ordered Zr0.5Hf0.5N [#123] by revTPSS -> volume 12 Å3/atom
Mo2NbW [#12], lattice fixed to that of TaNbMo2 by DFT-PBEsol -> mean nearest-neighbor separation 2.743 angstrom, average distance from the W site to its 8 nearest neighbors 2.768 angstrom
Ta3Hf2C5 [#12] by PET-MAD-S 1.6 (machine-learned potential) -> minimum optical phonon frequency ω_min at the Γ point (imaginary modes negative) 98.09 cm⁻¹
CuAu-ordered InGaSb2 [P-4m2], +5.4% shear strain between [110] and [001] by CHGNet 0.3.0 (machine-learned potential) -> minimum optical phonon frequency ω_min at the Γ point (imaginary modes negative) 34.60 cm⁻¹
lanarkite-type MoPb2O5, +2% strain applied along the [100] axis by PET-MAD-S 1.6 (machine-learned potential) -> volume 18 Å3/atom; vs observed: unstrained MoPb2O5 (C2/m): volume 16.98 Å³/atom (diffraction)
Al2YLaO6 [#155], +1% strain applied along the [0001] axis by SevenNet-l3i5+D3(BJ) (machine-learned potential) -> volume 11 Å3/atom
In3NAsSb [P3m1] by PET-MAD-S 1.6 (machine-learned potential) -> Hill shear modulus 21.35 GPa, modulus of elasticity (Hill average) 57.29 GPa, elastic stiffness c11 82.78 GPa, elastic stiffness c12 44.98 GPa, elastic stiffness c13 42.67 GPa, elastic stiffness c33 124.5 GPa
AlLaO3 [#74] by r²SCAN+rVV10 -> harmonic average of the effective mass of holes over crystal directions 1.561 m_e
Lu2Ge2O5 [#164] by rVV10 -> harmonic average of the effective mass of holes over crystal directions 2.010 m_e
InBSb2 [#160] by DFT-PBEsol -> volume 26 Å3/atom
Ba2ScNbO6 [P4/mmm], P4/mmm order with 67% unlike pairs by DFT-PBEsol -> relative energy E_rel (reference: Fm-3m ordering) 20.11 meV atom⁻¹
Au [#229] by LAK -> volume 19 Å3/atom; vs observed: Au (Fm-3m): volume 16.88 Å³/atom (293 K, diffraction)
Y2Ti2O3S3 [P-4m2] by DFT-PBEsol (remark: doubtful) -> magnetic moment per atom 0.1 μ_B/atom
Ba2SnTiO6 [P4/mmm], at 6 GPa by DFT-r2SCAN (remark: doubtful) -> harmonic average of the effective mass of holes over crystal directions 1.445 m_e
Ni2PtRuGe4 [#6], under biaxial strain of +2.4% in the (001) plane by DFT-PBEsol -> lattice constant a 5.498 angstrom, b lattice parameter 3.631 angstrom, cell length c 5.898 angstrom, crystal density 9.930 g cm⁻³, mean nearest-neighbor separation 2.416 angstrom, shortest Ni–neighbor distance in the first coordination shell 2.410 angstrom
LiLaMo2O8 [I-4], at 8 GPa by DFT-PBE -> calculated E_gap 3.3 eV